First-principles data

Within LDA, TiVO4 (titanium vanadium oxide) [P21/c] is found to have a largest on-site spin moment of 0.801 Bohr magnetons.
Within MACE-MPA-0+D3(BJ) (machine-learned potential), CuAu-ordered Ga0.5Al0.5N (-1% biaxial strain in the (001) plane) is found to have an energy relative to the unstrained structure of 1.756 meV per atom and an average in-plane stress (σxx + σyy)/2 (tensile > 0) of -2.612 GPa.
Within MACE-MPA-0 (machine-learned potential), Ge2CO6 [C2] (remark: without LO-TO splitting) is found to have an ω_max(Γ) of 954 cm-1.
Within r2SCAN, TaTiN2 (tantalum titanium nitride) [Cm] is found to have a mean atomic volume of 13 A^3/atom.
Within PBEsol, CrPSbTi [P3m1] (at 2 GPa) is found to have a mean atomic volume of 17 A^3/atom.
the Ru-Pt-Ni compound Ru2PtNi [P4mm] (+2.4% biaxial strain in the (001) plane) was studied in r2SCAN, where its theoretical electronic band gap equals 0.0 eV.
Within PBEsol, Y2Sc2GaN5 (yttrium scandium gallium nitride) [R3m] is found to have a me* of 0.26 m0.
When TaGa3 (I4/mmm) is measured, the volume is 16.05 Å³/atom (diffraction). Within PBEsol, the Ta-Ga compound TaGa3 [I4/mmm] is found to have a mean atomic volume of 15 A^3/atom.
Within LAK, the Ta-V-W compound Ta3V8W [R3m] (+2.4% biaxial strain in the (0001) plane, other dimensions held) is found to have a D(E) averaged from about 0.4 eV below to about 0.4 eV above EF of 0.775 states/eV per atom.
the Pt-Pd-Ni compound PtPdNi2 [C2/m] was studied in BLYP, where its D(E) averaged from about 0.2 eV below to about 0.2 eV above EF equals 1.569 states/eV per atom, its Fermi-surface average of vF equals 2.376 10⁵ m/s, its spin polarisation near the Fermi level equals -75.05 % and its largest on-site spin moment equals 0.824 Bohr magnetons.
Sr2AlTaO6 (strontium aluminum tantalate) [P4/mmm] was studied in PBEsol, where its length of lattice vector a equals 3.921 Å, its c equals 7.792 Å, its crystal density equals 6.641 g/cc, its mean NN distance equals 2.078 Å, its shortest Sr nearest-neighbour distance equals 2.583 Å and its largest Sr–ligand distance in the first coordination shell equals 2.958 Å.
CoCu [P-6m2] (-1% uniaxial strain along [11-20]) was studied in LDA, where its magnetic moment per atom equals 0.8 μ_B/atom.
Within GFN1-xTB (tight binding), Ge3Si [P-6m2] (remark: doubtful: the gap is so narrow that the bands may be crossed or inverted) is found to have a theoretical electronic band gap of 0.1 eV.
When Si2N2O (Cmc21) is measured, a = 8.871, b = 5.491, c = 4.85 Å (diffraction, on the paper's own axes). When unstrained Si2N2O (sinoite, Cmc21) is measured, the density is 2.84 g/cm³ (calculated from X-ray cell). Si2N2O [Cmc21] (-3% biaxial strain in the (001) plane) was studied in LDA, where its length of lattice vector a equals 8.599 Å, its b equals 5.320 Å, its c equals 4.857 Å, its crystal density equals 2.995 g/cc, its mean NN distance equals 1.650 Å and its shortest N nearest-neighbour distance equals 1.707 Å.
rock-salt barium selenide [Fm-3m] (+0.8% biaxial strain in the (001) plane) was studied in MACE-MPA-0 (machine-learned potential), where its minimum optical phonon frequency ω_min at the Γ point (imaginary modes negative) equals 98.72 cm-1.
Experiment gives GaP (F-43m) a volume of 20.24 Å³/atom (diffraction). Within PBE, GaP (gallium phosphide) [R-3m] is found to have a mean atomic volume of 21 A^3/atom.
In experiments on SiBr4 (cubic, Pa-3), the density is 3.292 g/cm³ (194 K). Within r2SCAN+D3(BJ), SiBr4 (silicon tetrabromide) [P-43m] is found to have a crystal density of 3.263 g/cc, a mean NN distance of 2.193 Å, a length of lattice vector a of 5.614 Å and an avg. NN distance at the Si site (4 neighbors) of 2.193 Å.
Within r2SCAN, Zr3Nb3C4 (zirconium niobium carbide) [P3m1] (at 5 GPa) (remark: doubtful) is found to have a c of 15.73 Å.
As measured, SiO2 (P6222) has a volume of 13.23 Å³/atom (diffraction). high quartz (silica) was studied in PBEsol, where its mean atomic volume equals 14 A^3/atom.
Sn3ReS6Se2 [P3m1] was studied in PBE, where its D(E) averaged from about 0.4 eV below to about 0.4 eV above EF equals 0.280 states/eV per atom.
Within PBE+D3(BJ), ordered AlTe0.5Se0.25S0.25 [P3m1] is found to have a me* of 0.44 m0.
Within PBE+U, Cd3V2O7 (cadmium vanadium oxide) [Cmc21] is found to have a magnetic moment per atom of 0.2 μ_B/atom.
Within PBEsol, NiO (nickel oxide) [R-3m] (+1% uniaxial strain along [11-20]) (remark: doubtful) is found to have a me* of 0.92 m0.
LaGdV2O8 (lanthanum gadolinium vanadium oxide) [I-4m2] (on the lattice of GdErV2O8) was studied in PBE, where its theoretical electronic band gap equals 3.0 eV.